Computed values

When C10H20N2O8 (space group Pc) is calculated with HSE06, the calculated bandgap is 6.53 eV.
When BaAl2Sn2 (space group P4/nmm) is calculated with r2SCAN, the reflectance (λ = 450 nm) is 63 %, the reflectance (λ = 550 nm) is 58 %, the reflectance (λ = 633 nm) is 54 % and the reflectance (λ = 650 nm) is 54 %.
When HfRh4Zn3 (space group R-3m) is calculated with r2SCAN, the single-crystal elastic constant C11 is 308 GPa, the single-crystal elastic constant C12 is 148 GPa, the single-crystal elastic constant C13 is 128 GPa, the single-crystal elastic constant C33 is 338 GPa, the single-crystal elastic constant C44 is 66.4 GPa and the single-crystal elastic constant C14 is -19.4 GPa.
When C10H18 (space group P2_1/c, No. 14) is calculated with r2SCAN+rVV10, the volume per atom is 8.0 Å³ per atom. As measured, C10H18 (P21/c) has a volume of 8.67 Å³/atom (150 K, diffraction).
When Ba4MgRe2O12 (space group R3m, No. 160) is calculated with r2SCAN, the electron eff. mass (ab plane) is 1.8 m₀ and the electron effective mass along c is 4.8 m₀.
When Hf4NS5 (space group C2/m, No. 12) is calculated with r2SCAN, the Hf 5d orbital occupancy per atom is 2.5, the EF-referenced center of mass of the occupied Hf 5d partial DOS is -3.78 eV, the N 2p orbital occupancy per atom is 4.1, the EF-referenced center of mass of the occupied N 2p partial DOS is -5.66 eV, the S 3p orbital occupancy per atom is 4.5 and the EF-referenced center of mass of the occupied S 3p partial DOS is -3.93 eV.
When ErTc2 (space group P6_3/mmc, No. 194) is calculated with r2SCAN, the incompressibility is 183 GPa.
We ran r2SCAN on AgIn2Ga2 (space group P4/mbm, No. 127) and found that its color coordinate L* is 93, its CIELAB red-green coordinate a* is 0.00, its CIE b* is 0.00 and its chroma C* is 0.00.